| compound | symmetry | case | method | remark | result | experiment |
|---|---|---|---|---|---|---|
| Al3In4As2Sb5 | R3m | - | r2SCAN | - | formation energy -0.28 eV per atom | - |
| PtIrNiCr | Pmmm | - | PET-OMat-S (machine-learned potential) | - | volume 13.4 Å³ per atom | - |
| SnTe2 | I4/mmm | - | LDA | - | density of states within about 0.2 eV of the Fermi level 0.613 states/eV per atom | - |
| La4Se3SCl4 | Pm | biaxial ε∥ = -1.2%, (001) plane | r2SCAN | - | longest distance from Cl to its first shell of neighbours 3.740 Å; strain normal to the (001) plane 1.029 % | - |
| Mg2AgZnHg2 | C2/m | - | PBEsol+D3 | doubtful: it includes the strain energy of another functional's geometry | formation energy -0.14 eV per atom | - |
| tiemannite (HgSe) | - | -1% uniaxial deformation along [111] | LDA | - | volume 28.0 Å³ per atom | unstrained HgSe (F-43m): volume 28.07 Å³/atom (diffraction) |
| PbO | Pnma | under 3 GPa pressure | DD-r2SCANH+SOC | - | calculated smallest direct gap 2.603 eV | PbO (P4/nmm) at ambient pressure: smallest direct gap 2.84 eV (300 K, optical absorption) |
| PdRhLaCa | C2 | - | r2SCAN | - | density 6.880 g/cm³; mean distance to the nearest neighbour 2.874 Å; mean distance from Pd to its 9 nearest neighbours 2.994 Å | - |
| ordered In0.5Al0.5N | R-3m | biaxial ε∥ = +1.2%, (0001) plane | r2SCAN | without LO-TO splitting | highest zone-center phonon frequency 620 cm⁻¹ | - |
| AgCs2As | Cmcm | +4.5% biaxial (001) strain at constant perpendicular cell length | r2SCAN | without LO-TO splitting | highest zone-center phonon frequency 201 cm⁻¹ | - |
| NbZr2 | I4/mmm | using the Ta2Nb cell parameters | PBEsol | - | resistivity times mean free path, ρλ (in the basal plane) 4.252 10⁻¹⁶ Ω m²; resistivity times mean free path, ρλ (along c) 6.698 10⁻¹⁶ Ω m² | - |
| Re | Pm-3n | - | r2SCAN | - | density 20.72 g/cm³; mean distance to the nearest neighbour 2.535 Å; lattice constant a 4.924 Å; mean distance from the Re site to its first shell of neighbours 2.837 Å | Re (hcp, P63/mmc): density 21.02 g/cm³ (293 K) |
| NbIrSn | F-43m | - | WC | - | calculated band gap 0.63 eV | - |
| Pd2Co2SrBa3N2 | Fmmm | - | r2SCAN | - | volume 22.2 Å³ per atom | - |
| ordered Ba0.75Ca0.25S | P4/mmm | - | PBEsol | - | shear modulus (Hill average) 27.50 GPa; Young's modulus (Hill average) 69.34 GPa; elastic constant C11 82.48 GPa; elastic constant C12 43.83 GPa; elastic constant C13 18.36 GPa | - |
| CaNbSbO6 | Cm | - | HSE06 | - | calculated band gap 4.65 eV | - |
| ordered Sn0.5Ge1.5C | P3m1 | under 2.5 GPa pressure | rSCAN | - | density of states within about 0.2 eV of the Fermi level 0.122 states/eV per atom | - |
| Ga5FeHf | P4/mmm | -2.4% uniaxial deformation along [100] | r2SCAN | - | volume 15.5 Å³ per atom | - |
| AgMgSe2O6 | C2/m | -1.2% uniaxial deformation along [100] | HSE06 | - | density of states within about 0.2 eV of the Fermi level 0.168 states/eV per atom; energy relative to the unstrained cell 0.202 meV/atom; uniaxial stress, positive in tension -0.349 GPa | - |
| MgZnSe2 | R3m | -1.2% biaxial strain in the (0001) plane | PBEsol+U | - | volume 23.4 Å³ per atom | - |
| Mg4CdS2Se3 | R3m | - | PBEsol | - | mean electron effective mass 0.20 electron masses | - |
| SnMg2O4 | Pbam | - | HSE06 | - | calculated band gap 4.70 eV | - |
| CuAu-ordered GaCuS2 | - | - | rVV10 | doubtful: the gap is so narrow that the bands may be inverted | mean electron effective mass 0.07 electron masses | GaCuS2 (I-42d): electron mass 0.13 m_e (phase-shift-difference) |
| A15 V3Ga | Pm-3n | - | PET-OMat-S (machine-learned potential) | without LO-TO splitting | highest zone-center phonon frequency 242 cm⁻¹ | - |
| GaV2 | I4/mmm | - | HSE06 | - | calculated band gap 0.00 eV | - |
| Pt9TiHf2 | P-3m1 | biaxial ε∥ = -2.25%, (0001) plane | r2SCAN | - | density of states within about 0.4 eV of the Fermi level 0.401 states/eV per atom; energy relative to the unstrained cell 26.65 meV/atom; mean in-plane stress, positive in tension -12.72 GPa | - |
| PbSnSi2S6 | P312 | - | r2SCAN+rVV10 | - | calculated band gap 0.66 eV | - |
| AlZnAsS | R3m | - | PBEsol | without LO-TO splitting | highest zone-center phonon frequency 406 cm⁻¹ | - |
| GaCsS2 | C2 | using the CsGaSe2 cell parameters | PBEsol | without LO-TO splitting | highest zone-center phonon frequency 372 cm⁻¹ | - |
| Ag4Hg2Si2Te5Se3 | P1 | - | r2SCAN | - | mean electron effective mass 0.16 electron masses | - |
| TiAuGa | F-43m | - | HSE06 | without LO-TO splitting | highest zone-center phonon frequency 233 cm⁻¹ | - |
| WVZr | Imma | - | BEEF-vdW | - | density of states within about 0.4 eV of the Fermi level 1.281 states/eV per atom | - |